First-principles data

Task: estimate the sX-LDA result for Cl4 Pb1 [I4̄2m] (P = 6 GPa).
Answer: theoretical band gap 2.01 eV

Q: What does HSE give for Ir2 Ru1 [Cmcm]?
A: The theoretical band gap is 0.00 eV.

Task: estimate the PET-MAD-S 1.6 (machine-learned potential) result for Ba1 Cu1 O2 Se1 Sr1 [I4/mmm] ((001)-plane biaxial strain: +1%) (remark: without LO-TO splitting).
Answer: top zone-centre optical mode 424 cm^-1

Q: What does r²SCAN give for Ag4 Ru1 Ti3 [P4/mmm]?
A: The electronic density of states near the Fermi level (within about 0.2 eV) is 0.669 states/eV per atom and the largest local spin magnetic moment μ_spin is 0.890 μ_B.

Task: estimate the GGA-PBEsol result for Al6 As3 Ga1 Sb4 [R3m].
Answer: E_f -0.22 eV atom⁻¹

Q: What does GGA-PBEsol give for Ga1 Pt1 [P6₃/mmc]?
A: The average volume per atom is 16.7 Å³/atom.

Task: estimate the GGA-PBEsol result for MgZn5S2Se4 [Cm] (remark: without LO-TO splitting).
Answer: top zone-centre optical mode 347 cm^-1

Q: What does HSE give for Be1 Cd2 Mg1 Te4 [P4̄2m] (+1.6% (001) biaxial strain, out-of-plane dimension fixed)?
A: The theoretical lowest direct bandgap is 2.223 eV.

Task: estimate the rMS-RPBEl result for Al3 N6 Sc2 Y1 [P3̄m1].
Answer: electron band mass 0.35 m_e

Q: What does rigid-ion Morse (force field) give for Sc2Ti2O7 [C2/m]?
A: The average volume per atom is 13.2 Å³/atom.

Task: estimate the PET-OMat-S (machine-learned potential) result for MoSi2-type Ti2Pd [I4/mmm] (-4.5% biaxial strain in the (100) plane).
Answer: average volume per atom 15.6 Å³/atom
In experiments on unstrained Ti2Pd (I4/mmm), the volume is 16.00 Å³/atom (diffraction).

Q: What does r²SCAN give for Fe3 Ge1 [Fm3̄m] (-1.2% uniaxial deformation along [111])?
A: The lattice parameter a is 5.743 Å, the calculated density is 8.423 g cm⁻³, the average nearest-neighbor distance ⟨d_NN⟩ is 2.460 Å, the shortest Fe nearest-neighbour distance is 2.459 Å, the maximum distance from Fe to its first-shell neighbors is 2.496 Å and the average lateral strain is 0.357 %.
In the lab, Fe3 Ge1 (Fm-3m) shows a = 5.77 Å (nanostructure, HAADF-STEM).